formula & symmetry & functional & average volume per atom [Å^3/atom] & experiment \\
\hline
FrRb(O$_{2}$)$_{2}$ & C2/m & r2SCAN meta-GGA & 22 & - \\
Li$_{6}$Be$_{3}$(BO$_{3}$)$_{4}$ & P-1 & r2SCAN meta-GGA & 9 & volume 8.62 Å³/atom (293 K, diffraction) \\
Tl$_{2}$AgU$_{2}$Se$_{6}$ & C2/m & r2SCAN+rVV10 & 30 & - \\
Mg4IrPdIn2 & P-6m2 & r2SCAN meta-GGA & 20 & - \\
La$_{3}$ScAl$_{8}$ & R3m & r2SCAN meta-GGA & 21 & - \\
CaNiSi & C2/m & r2SCAN meta-GGA & 19 & - \\
KOsONCl5 & P21/m & r2SCAN+rVV10 & 24 & - \\
Co$_{5}$CuGa$_{6}$ & P2/m & r2SCAN meta-GGA & 12 & - \\
tetragonal Pt$_{3}$Al & P4/mbm & r2SCAN meta-GGA & 15 & - \\
LiAsF$_{6}$·H$_{2}$O & Imma & r2SCAN meta-GGA & 11 & - \\
TiV$_{2}$Rh$_{9}$ & P4/mmm & r2SCAN meta-GGA & 14 & - \\
MoNi$_{4}$Cu$_{2}$ & Cmmm & r2SCAN meta-GGA & 12 & - \\
Ni$_{3}$V$_{2}$Se$_{8}$ & Pbam & r2SCAN meta-GGA & 20 & - \\
MnFe$_{8}$ & I4/mmm & r2SCAN meta-GGA & 12 & - \\
Ni$_{2}$Pd$_{6}$Ag & P-6m2 & r2SCAN meta-GGA & 15 & - \\
KNaRuCl$_{6}$ & P-31c & r2SCAN+rVV10 & 27 & - \\
CuAg$_{3}$Au$_{2}$ & P-1 & r2SCAN meta-GGA & 16 & - \\
KLiPtBr$_{6}$ & P312 & r2SCAN+rVV10 & 30 & - \\
Na$_{2}$Cu$_{2}$PoO$_{6}$ & C2/m & r2SCAN meta-GGA & 13 & - \\
C$_{15}$H$_{13}$N$_{3}$O$_{5}$ & P-1 & r2SCAN+rVV10 & 9 & - \\
C$_{12}$H$_{18}$Cl$_{4}$N$_{4}$Zn & P-1 & r2SCAN+rVV10 & 11 & - \\
NaAuH$_{2}$ & R-3m & r2SCAN meta-GGA & 14 & - \\
MoBr$_{3}$Cl & C2/m & r2SCAN+U+rVV10 & 28 & - \\
SrTe (strontium telluride) & P6$_{3}$/mmc & r2SCAN+rVV10 & 37 & - \\
LaSbO & C2/m & r2SCAN meta-GGA & 24 & - \\
CH$_{3}$EuO$_{7}$S & P4$_{3}$ & r2SCAN+rVV10 & 11 & volume 10.66 Å³/atom (296 K, diffraction) \\
KH$_{2}$PO$_{3}$S & Cm & r2SCAN meta-GGA & 14 & volume 14.40 Å³/atom (293 K, diffraction) \\
Ni2Co(PO4)2 & P21 & r2SCAN+U & 11 & - \\
tetragonal CuRu₅Nb₂B₂ & No. 127 & r2SCAN meta-GGA & 13 & - \\
RbAgCrBr$_{6}$ & P312 & r2SCAN+U+rVV10 & 33 & - \\
TaGe$_{2}$ (tantalum digermanide) & I4/mmm & r2SCAN meta-GGA & 16 & TaGe2 (P6222): volume 15.79 Å³/atom (diffraction) \\
Eu2AmMoO6 & P-1 & r2SCAN+U & 14 & - \\